First-principles data

crystal & space group & system & method & computed band gap [eV] & experimental value \\
\hline
8H-ZnS & - & started as P63mc & TM & 2.33 & band gap = 3.83 eV (8H) \\
SnGe3 & R3m & - & DFT-r2SCAN & 0.00 & - \\
Ag₂MgTeSe₄ & Imma, #74 & Imma order with 46% unlike pairs & DFT-PBEsol & 0.00 & - \\
V₂RbCsN₄ & F4̄3m, #216 & -3.6% biaxial strain in the (001) plane & HSE12 & 1.49 & - \\
Bi₂OS₂ & P4/nmm, #129 & -0.75% biaxial strain in the (001) plane & HSE06+D3 & 1.32 & Bi2OS2 (P4/nmm): optical gap = 0.99 eV (from a Tauc plot that assumes a direct transition, at an unstated temperature, by diffuse reflectance, on a powder) \\
IrRe₃ & Pm3̄m, #221 & +1% biaxial strain in the (001) plane & DFT-HSE06 & 0.00 & - \\
AgLaBaS₃ & Cmcm, #63 & - & WC & 1.79 & - \\
SnIrTe & P2₁/c, #14 & - & mTASK & 0.72 & - \\
Cd₃BeS₄ & I4̄2m, #121 & +2% uniaxial strain along [110], other dimensions held & PBEsol0 & 3.14 & - \\
CrZrSb & Pnma, #62 & -0.8% uniaxial strain along [010] & r2SCAN+rVV10 & 0.00 & - \\
C₄H₆N₄O₃Se₂ & P1̄, #2 & at 2 GPa & HSE06+D3 & 4.10 & - \\
MgCN₂ & R3̄m, #166 & - & DFT-HSE06 & 5.15 & - \\